We ran HSE06 on InSn2TaO8 (C2/c, monoclinic) and found that its calculated band gap is 4.40 eV.
When LaUS2 (R-3m, rhombohedral) is calculated with r2SCAN, the largest atomic moment is 2.51 μB, the magnetisation is 0.37 T, the size of the spin polarisation at Fermi level is 13 % and the lead of parallel spins over the best other order is 10 meV per magnetic atom.
When Ti5Rh4Bi2 (I4/mmm, tetragonal) is calculated with r2SCAN+rVV10, the largest atomic moment is 0.55 μB, the magnetisation is 0.00 T, the size of the spin polarisation at Fermi level is 0.0 % and the lead of parallel spins over the best other order is -1 meV per magnetic atom.
When LiMg6Zn2ScO10 (C2/m, monoclinic) is calculated with r2SCAN, the volume is 9.5 Å³ per atom.
When the (110) CsCl-type RhIn surface (Pm-3m, cubic) is calculated with r2SCAN, the work function is 4.68 eV.
We ran HSE06 configuration-coordinate curves (equal parabolas), with PBE+U band edges corrected to HSE06 on sodium complexed with oxygen in Al18Ga18N36 and found that its barrier to hole capture is 0.521 eV.
We ran HSE (33% exact exchange) defect energies in mass action on GaSb doped to 10^19.38 cm⁻³ with zinc, grown at 600 °C in 10^−1 bar of hydrogen with the anion chemical potential a fraction 0.6 of the way from the anion-poor to the anion-rich limit, and subsequently annealed at 400 °C (remark: in holes, at the solubility limit) and found that its log10 of the doping limit per cm³ is 20.46.
We ran HSE06 on TlCa2BiO6 (R3, rhombohedral) and found that its calculated least direct gap is 1.81 eV.
We ran r2SCAN on SrNiGe (Pnma, orthorhombic) and found that its volume is 22.5 Å³ per atom. When SrNiGe (Pnma) is measured, the volume is 22.71 Å³/atom (293 K, diffraction).
We ran r2SCAN on PrFeSi (P4/nmm, tetragonal) and found that its density is 6.21 g/cm³, its energy above competing phases is 67 meV/atom and its states at Fermi level is 0.68 per eV per atom.
We ran r2SCAN+rVV10 on Zn2InNbO6 (R3, rhombohedral) and found that its net magnetic moment is 0.00 μB per atom.
When the (107) surface of PbBr (I4/mmm) is calculated with r2SCAN+rVV10, the work function is 4.03 eV.
When the (10-11) BaPdAs surface (P6_3/mmc, hexagonal) is calculated with r2SCAN+rVV10, the surface energy is 0.98 J/m².
We ran PBEsol on Si: the Si(001) surface with 1 N, 1 O and 1 Si added, structure 9f1f5d and found that its energy from the start is -1.26 eV.
We ran LDA on the hydrogen-terminated (111) diamond surface (remark: counted from the hydrogen-terminated face) and found that its added surface stress is 0.000 N/m.
When Er3Pt2 (P-3m1, trigonal) is calculated with r2SCAN, the volume is 23.6 Å³ per atom.
When the (0001) Ca3Ni7Be2 surface (R-3m, rhombohedral) is calculated with PET-MAD (on structures that it relaxed, not DFT), the barrier to splitting gaseous N2 by a learned potential, which relaxed the structures is 0.00 eV and the barrier to splitting adsorbed N2 by a learned potential, which relaxed the structures is 1.12 eV.
We ran r2SCAN on Ra3Pd8 (P-4m2, tetragonal) and found that its density is 9.94 g/cm³, its cohesive energy is 3.76 eV/atom and its states at Fermi level is 0.58 per eV per atom.
When InAs with +1.3% applied strain is calculated with golden rule with model ε(q) on k·p from HSE with spin-orbit coupling, exact exchange interpolated by composition, the log10 of the direct hole Auger coefficient Cp is -26.51 cm⁶/s.
We ran r2SCAN on the (0001) YAl2Si2 surface (P-3m1, trigonal) and found that its surface energy is 0.88 J/m².
When a film of TiN 4 nm thick with zirconium segregated at its Σ5(210) grain boundaries is calculated with PBE with saddles, the log10 of the lifetime in hours is -0.35, the solution energy of copper is 0.170 eV, the migration barrier of copper is 0.892 eV and the boundary energy is 1.56 J/m².
We ran r2SCAN+rVV10 on PbHfF8 (Amm2, orthorhombic) and found that its density is 7.78 g/cm³, its energy above competing phases is 32 meV/atom and its cohesive energy is 4.77 eV/atom.
When CsW2As2 (I4/mmm) is calculated with r2SCAN, the formation energy is -0.23 eV per atom.
We ran PBE on the WC-gated stack (high-k: 2.6 nm HfO2, IL: 0.5 nm SiO2) with 2 C in the O plane and found that its work of separation is 7.13 J/m².